First-principles data

Compound & Symmetry & System & Method & Remark & Result & expt. \\
\hline
AgAlO2 & P63/mmc & - & r2SCAN & - & a-axis length 2.879 Å; unit-cell parameter c 12.25 Å; calculated density 6.298 g/cc; mean nearest-neighbour (NN) spacing 1.965 Å; shortest bond length from Al to its first coordination sphere 1.916 Å; maximum first-shell bond length around aluminum 1.916 Å & a = 2.896, c = 12.219 Å (structure determination) \\
Pb₆SnS₇ & R-3m & - & LDA & doubtful: it includes the strain energy of another functional's geometry & ΔHf -0.61 eV atom⁻¹ & - \\
Cd6ZnS7 & R3m & - & Stillinger-Weber (force field) & without LO-TO splitting & highest Γ-point phonon frequency 440 cm-1 & - \\
LuAlBr₄Cl₂ & C2 & - & HSE06+D3 & - & V/N 29.8 Å³ per atom & - \\
Ru₂ZnP & P4/mmm & - & r2SCAN & - & ΔHf -0.29 eV atom⁻¹ & - \\
ScSbMn₂O₆ & R3 & - & r2SCAN & not the ground state & calculated density 5.349 g/cc; mean nearest-neighbour (NN) spacing 2.019 Å; a-axis length 5.341 Å; unit-cell parameter c 14.04 Å; average nearest-neighbor distance at the 6-coordinate Mn site 2.231 Å & a = 5.342, c = 14.06 Å (powder, 300 K, combined neutron and X-ray Rietveld refinement) \\
Ba₂Nb₂O₇ & C2/m & +3% uniaxial strain along [010] & r2SCAN+D3(BJ) & - & lowest zone-centre optic mode frequency (negative when imaginary) 53.62 cm-1; orientationally averaged electronic relative permittivity εr,∞ 3.116; directionally averaged long-wavelength refractive index 1.765 & - \\
CuC₂NH₂I & P-1 & - & PBEsol+D3 & - & V/N 14.1 Å³ per atom & - \\